DFT results

| formula | symmetry | method | remark | result | measured |
|---|---|---|---|---|---|
| TiNF | I4₁md, no. 109 | HSE | - | computed Eg^dir 3.31 eV | - |
| MoSI | F4̄3m, no. 216 | HSEsol | - | computed Eg^dir 1.94 eV; computed SOC-corrected band gap 1.68 eV; mass density 6.28 g/cc; energy above the convex hull of competing phases -6 meV/atom | - |
| GeI₂ | P6₃mc, no. 186 | HSE | - | computed Eg^dir 2.68 eV | GeI2 (P-3m1): band gap = 2.59 eV (optical measurement) |
| KLu₃Au₂O₆ | R3̄m, no. 166 | GGA-PBE | - | computed Eg^dir 2.71 eV | - |
| defect pyrochlore KTaO₃ | - | HSE | - | computed Eg^dir 5.10 eV; computed SOC-corrected band gap 4.81 eV; mass density 6.03 g/cc; energy above the convex hull of competing phases 21 meV/atom | band gap = 4.6 eV (powder); KTaO3 (Pm-3m): smallest direct gap = 4.15 eV (295 K, spectroscopic ellipsometry); KTaO3 (cubic perovskite, Pm-3m): density = 7.022 g/cm³ (calculated from crystal structure) |
| β-Sb₂O₃ | - | HSE | - | computed Eg^dir 3.19 eV; computed SOC-corrected band gap 3.18 eV | optical gap = 3.3 eV (orthorhombic) |
| Cs₂AgBiBr₆ | Fm3̄m, no. 225 | HSE | - | computed Eg^dir 3.20 eV | Cs2AgBiBr6 (Fm-3m): smallest direct gap = 2.5 eV (film, optical absorption) |
| ordered Mg₀.₅Zn₀.₅Te | Pna2₁, no. 33 | HSE | - | computed Eg^dir 2.84 eV | - |
| hexagonal diamond (C) | - | r²SCANh | - | computed Eg^dir 6.02 eV; mass density 3.55 g/cc | C (diamond, Fd-3m): smallest direct gap = 7.02 eV (single crystal, 295 K, reflectance); C (graphite, P63/mmc): density = 2.2 g/cm³ (293 K, average) |
| CsClO₄ | I4₁/amd, no. 141 | HSE | - | computed Eg^dir 7.70 eV | - |
| BaYb4O5 | I4/m | HSE | - | computed Eg^dir 0.94 eV | - |
| wolframite-type GaTaO₄ | P2/c, no. 13 | r²SCANh | - | computed Eg^dir 5.20 eV; mass density 8.28 g/cc; energy above the convex hull of competing phases -17 meV/atom | - |
| CaZrNi₂Sb₂ | I4̄2d, no. 122 | GGA-PBE | - | computed Eg^dir 0.45 eV | - |
| Mn(NH2)2 | Ibam | r²SCAN | - | computed Eg^dir 2.24 eV | - |
| Co₁₀Ge₃O₁₆ | R3̄m, no. 166 | r²SCAN+U+rVV10 | - | computed Eg^dir 2.44 eV | - |
| Li₅NBr₂ | P4/mmm, no. 123 | HSE | - | computed Eg^dir 1.66 eV | - |
| KErS₂ | R3̄m, no. 166 | HSE | 4f levels left out | computed Eg^dir 4.08 eV | - |
| TlAgS | P2₁/m, no. 11 | HSE | - | computed Eg^dir 1.64 eV | - |
| ilmenite AgSbO3 | R-3 | HSE | - | computed Eg^dir 1.85 eV | AgSbO3 (Fd-3m): band gap = 2.3 eV (powder, spectroscopic ellipsometry) |
| Cs₃Au₂I | Cmmm, no. 65 | HSE | - | computed Eg^dir 2.22 eV | - |
| RbAuSe | Cmcm, no. 63 | HSE | - | computed Eg^dir 2.86 eV; mass density 5.79 g/cc; energy above the convex hull of competing phases -43 meV/atom | - |
| NaBC | P6₃/mmc, no. 194 | HSE | - | computed Eg^dir 2.03 eV | - |
| Li₈SiO₆ | P6₃cm, no. 185 | HSE | - | computed Eg^dir 6.46 eV | - |
| AuPO₃ | Cc, no. 9 | HSE | - | computed Eg^dir 3.62 eV; mass density 4.49 g/cc; energy above the convex hull of competing phases 8 meV/atom | - |